Simulation summary

| compound | space group | lab value | method | remark | top optical phonon [cm-1] |
|---|---|---|---|---|---|
| AgAl3 | P-6m2 | - | LDA | without LO-TO splitting | 319 |
| ZrGeO4 | P-4m2 | ZrGeO4 (I41/a): highest zone-centre phonon 802 cm⁻¹ (powder, Raman spectroscopy) | r2SCAN | without LO-TO splitting | 713 |